{"formula": "Ba₃YIn₂O₄", "sg": "P4̄2m", "xc": "DFT-PBEsol", "density [g/cm³]": 5.90, "energy above competing phases [meV/atom]": 57, "states at Fermi level [per eV per atom]": 0.07}
{"formula": "LaDy₅Al₆O₁₈ (211) surface", "sg": "Pmc2₁", "xc": "DFT-r2SCAN", "surface energy [J/m²]": 1.89}
{"formula": "Cu₂ZnGeSe₂S₂", "sg": "Pmn2₁", "xc": "DFT-r2SCAN", "electronic permittivity by r2SCAN": 8.73}
{"formula": "PaV₂Ge₂C (001) surface", "sg": "P4/mmm", "xc": "DFT-r2SCAN", "work function [eV]": 3.17}
{"formula": "AgHg₃InTeS₄", "sg": "P1", "case": "neutral vacant Ag site, Ag-rich conditions", "xc": "r2SCAN+rVV10", "defect formation energy [eV]": 0.98}
{"formula": "NbNiPt₂", "sg": "I4/mmm", "xc": "r2SCAN+rVV10", "shear modulus [GPa]": 119, "Young's modulus [GPa]": 310}
{"formula": "Co₅Al₄P₂ (0001) surface", "sg": "P3̄m1", "case": "slab: large", "xc": "learned potential, on a structure that it relaxed and DFT didn't", "adsorption energy of COOH by a learned potential, on a structure that it relaxed and DFT didn't [eV]": 0.23, "adsorption energy of HCOO by a learned potential, on a structure that it relaxed and DFT didn't [eV]": -0.28, "adsorption energy of COOH less that of HCOO by a learned potential, on a structure that it relaxed and DFT didn't [eV]": 0.52}
{"formula": "GdBiO₃", "sg": "P4₂/m", "xc": "DFT-HSE06", "calculated least direct gap [eV]": 3.09, "measured": "GdBiO3 (fluorite-type cubic, Fm-3m): band gap 2.25 eV (powder, UV-Vis diffuse reflectance)"}